Q: What does r2SCAN meta-GGA give for Zr2Al4C5 [R-3m]?
A: The unit-cell parameter a referred to hexagonal axes is 3.342 angstrom and the lattice parameter c (hexagonal setting) is 41.017 angstrom.

Task: estimate the r2SCAN meta-GGA result for Al0.75Sc0.25N:Hf with compensating cation vacancies, layered hexagonal with the layers fixed flat, cation-site fractions 18.8% Hf and 6.25% vacant (unstressed, disorder represented by a single Al24Sc12Hf9N48 quasirandom cell) (remark: not checked against measurements).
Answer: a-axis length 3.490 angstrom and lattice constant c 4.393 angstrom

Q: What does r2SCAN meta-GGA give for rock salt AlN with Mg on 33.3% of the cation sites and V on 16.7% of the cation sites (stress-free, one quasi-random Al24Mg16V8N48 cell) (remark: not checked against measurements)?
A: The a-axis length is 4.157 angstrom.

Q: What does r2SCAN meta-GGA give for La3Pd4Zn4 [Immm] (axes a < b < c)?
A: The unit cell dimension a is 4.194 angstrom, the lattice constant b is 7.440 angstrom and the lattice parameter c is 14.440 angstrom.
In the lab, La3Pd4Zn4 (Immm) shows a = 14.407, b = 7.436, c = 4.195 Å (single crystal, single-crystal X-ray diffraction, on the paper's own axes).

Task: estimate the HSE06 hybrid DFT result for wurtzite GaN with 4.17% Sr and 4.17% Sn on the cation sublattice (unstressed, disorder represented by a single Ga44Sr2Sn2N48 quasirandom cell) (remark: not checked against measurements).
Answer: a-axis length 3.229 angstrom and lattice constant c 5.235 angstrom

Q: What does r2SCAN meta-GGA give for polar orthorhombic HfO2 containing Sn on 3.12% of cation sites and uncompensated V_O on 3.12% of O sites (unstressed, disorder represented by a single Hf31SnO62 quasirandom cell) (remark: not checked against measurements)?
A: The a-axis length is 5.254 angstrom, the b is 5.023 angstrom and the lattice constant c is 5.066 angstrom.

Q: What does DFT-LDA give for zinc blende AlN co-doped with 4.17% Zn and 4.17% Si on the cation sites (unstressed, disorder represented by a single Al44Zn2Si2N48 quasirandom cell) (remark: not checked against measurements)?
A: The a-axis length is 4.341 angstrom.

Task: estimate the DFT (PBEsol) result for rock salt Al0.67Sc0.33N with Ti on 12.5% of the cation sites and compensating vacancies on 4.17% of the cation sites (stress-free, one quasi-random Al24Sc16Ti6N48 cell) (remark: not checked against measurements).
Answer: a-axis length 4.235 angstrom

Task: estimate the r2SCAN meta-GGA result for NiAs-type scandium monotelluride [#194] (remark: without dispersion, so weakly bound layers or chains may lie too far apart).
Answer: unit cell dimension a 4.155 angstrom and lattice parameter c 6.878 angstrom
Experiment gives it a = 4.12, c = 6.748 Å (NiAs type, 298 K).

Task: estimate the r2SCAN meta-GGA result for gallium-doped wurtzite Al0.75Sc0.25N (33.3% of cation sites) (unstressed, disorder represented by a single Al20Ga16Sc12N48 quasirandom cell).
Answer: a-axis length 3.242 angstrom and lattice constant c 5.110 angstrom

Task: estimate the r2SCAN meta-GGA result for β-W-type Nb3In (remark: the lattice has imaginary phonons at 295 K in one or more functionals).
Answer: unit cell dimension a 5.309 angstrom
When Nb3In (Pm-3n) is measured, a = 5.303 Å (experimental column of Table I).

Task: estimate the r2SCAN meta-GGA result for ZrIn2 [#141].
Answer: unit cell dimension a 4.407 angstrom and lattice parameter c 27.375 angstrom
When ZrIn2 (I41/amd) is measured, a = 4.382, c = 27.236 Å (powder X-ray diffraction).

Task: estimate the DFT (PBEsol) result for (Mg, Nb) co-doped SrTiO3 perovskite (1 Mg and 2 Nb on Ti sites per 4 f.u.) (minimum-energy configuration among those sampled, fully optimized, P1 symmetry, a ≤ b ≤ c in pseudocubic notation) (remark: not checked against measurements).
Answer: unit-cell dimension a 3.944 angstrom, lattice constant b 3.964 angstrom, lattice parameter c 3.972 angstrom, volume per f.u. 62.10 Å^3, average bond angle at anions shared by neighboring octahedra 164.3 ° and largest absolute difference between a cell angle and 90° 0.1 °

Task: estimate the r2SCAN meta-GGA result for LaPtSi2 [#63] (c < a < b setting).
Answer: unit cell dimension a 4.362 angstrom, lattice constant b 16.914 angstrom and lattice parameter c 4.271 angstrom

Task: estimate the r2SCAN meta-GGA result for zinc blende AlN doped with 83.3% Ga on the cation sites (unstressed, disorder represented by a single Ga40Al8N48 quasirandom cell).
Answer: a-axis length 4.477 angstrom

Task: estimate the DFT-LDA result for polar orthorhombic (Pca21) ZrO2 with Mg on 3.12% of the cation sites and compensating vacancies on 1.56% of the O sites ((111) film at +3% biaxial strain, one quasi-random Zr31MgO63 cell) (remark: not checked against measurements; the polar phase is strongly distorted).
Answer: a-axis length 5.228 angstrom, b 5.088 angstrom and lattice constant c 5.079 angstrom

Q: What does DFT (PBEsol) give for indium-doped wurtzite GaN (33.3% of cation sites) ((0001) growth plane, -1% biaxial strain, disorder represented by a single quasi-random Ga32In16N48 supercell) (remark: not checked against measurements)?
A: The a-axis length is 3.266 angstrom and the lattice constant c is 5.391 angstrom.

Q: What does r2SCAN meta-GGA give for Cs2AgAuCl6 [Fm-3m] (remark: without dispersion, so weakly bound layers or chains may lie too far apart)?
A: The unit cell dimension a is 10.298 angstrom.
Experimentally, it has a = 10.45 Å (diffraction).

Task: estimate the DFT-LDA result for wurtzite GaN with Mg on 18.8% of the cation sites and compensating vacancies on 6.25% of the N sites (stress-free, one quasi-random Ga39Mg9N45 cell) (remark: not checked against measurements).
Answer: a-axis length 3.210 angstrom and lattice constant c 5.181 angstrom

Q: What does DFT (PBEsol) give for α-titanium (remark: the lattice has imaginary phonons at 295 K in one or more functionals)?
A: The unit cell dimension a is 2.901 angstrom and the lattice parameter c is 4.590 angstrom.
In the lab, it shows a = 2.95, c = 4.686 Å.

Q: What does DFT-LDA give for rock-salt Al0.75Sc0.25N doped with 2.08 at.% La (cation basis) (unstressed, disorder represented by a single Al35Sc12LaN48 quasirandom cell) (remark: not checked against measurements)?
A: The a-axis length is 4.174 angstrom.

Q: What does DFT (PBEsol) give for Ni2HfGa [Fm-3m]?
A: The unit cell dimension a is 6.003 angstrom.
Experiment gives Ni2HfGa (Fm-3m) a = 6.045 Å (diffraction).

Task: estimate the r2SCAN+rVV10 result for rock-salt AlN doped with 4.17 at.% Er (cation basis) (unstressed, disorder represented by a single Al46Er2N48 quasirandom cell) (remark: not checked against measurements).
Answer: a-axis length 4.082 angstrom

Q: What does r2SCAN meta-GGA give for zinc blende AlN co-doped with 12.5% Mg and 12.5% Si on the cation sites (unstressed, disorder represented by a single Al36Mg6Si6N48 quasirandom cell) (remark: not checked against measurements)?
A: The a-axis length is 4.380 angstrom.

Q: What does DFT-LDA give for Ga0.75Sc0.25N:In (4.17 cat%), layered hexagonal structure with the layers fixed flat (unstressed, disorder represented by a single Ga34Sc12In2N48 quasirandom cell) (remark: not checked against measurements)?
A: The a-axis length is 3.403 angstrom and the lattice constant c is 4.544 angstrom.

Task: estimate the DFT (PBEsol) result for calcium-doped ZrO2 in the polar Pca2_1 phase, Ca on 3.12% of cation sites with compensating V_O on 1.56% of O sites ((111) growth plane, +1% biaxial strain, disorder represented by a single quasi-random Zr31CaO63 supercell) (remark: not checked against measurements).
Answer: a-axis length 5.281 angstrom, b 5.076 angstrom and lattice constant c 5.104 angstrom

Task: estimate the DFT (PBEsol) result for Sc3MgRu2 [#123].
Answer: unit cell dimension a 3.2071 angstrom and lattice parameter c 10.7428 angstrom

Q: What does DFT (PBEsol) give for polar orthorhombic (Pca21) HfO2 with Y on 12.5% of the cation sites and F on 6.25% of the anion sites (unstressed, disorder represented by a single Hf28Y4O60F4 quasirandom cell) (remark: not checked against measurements)?
A: The a-axis length is 5.255 angstrom, the b is 5.062 angstrom and the lattice constant c is 5.098 angstrom.

Q: What does r2SCAN meta-GGA give for wurtzite Al0.75Sc0.25N doped with Si (6.25% of cation sites), charge-compensated by cation vacancies (2.08% of cation sites) ((0001) growth plane, -1% biaxial strain, disorder represented by a single quasi-random Al32Sc12Si3N48 supercell) (remark: not checked against measurements)?
A: The a-axis length is 3.184 angstrom and the lattice constant c is 5.052 angstrom.

Q: What does DFT (PBEsol) give for rutile TiO2 with 1 Al for Ti and 1 V for Ti in 16 formula units (lowest arrangement found, stress-free, space group Cm, the ideal rutile cell's axes a ≤ b) (remark: not checked against measurements)?
A: The unit-cell dimension a is 4.585 angstrom, the lattice constant b is 4.585 angstrom, the lattice parameter c is 2.929 angstrom, the volume per f.u. is 30.79 Å^3 and the largest absolute difference between a cell angle and 90° is 0.5 °.

Task: estimate the r2SCAN meta-GGA result for D022 Al3Hf (Strukturbericht D0_22).
Answer: unit cell dimension a 3.922 angstrom and lattice parameter c 8.8561 angstrom
As measured, Al3Hf (I4/mmm) has a = 3.893, c = 8.925 Å (D022).

Task: estimate the DFT (PBEsol) result for perovskite SrTiO3 with 4 Ti replaced by Sn in a supercell of 8 formula units (one SQS supercell, zero stress, Cc symmetry, apc ≤ bpc ≤ cpc) (remark: not checked against measurements; its symmetry isn't settled).
Answer: unit-cell dimension a 3.956 angstrom, lattice constant b 3.977 angstrom, lattice parameter c 3.977 angstrom, volume per f.u. 62.57 Å^3, average bond angle at anions shared by neighboring octahedra 163.3 ° and largest absolute difference between a cell angle and 90° 0.3 °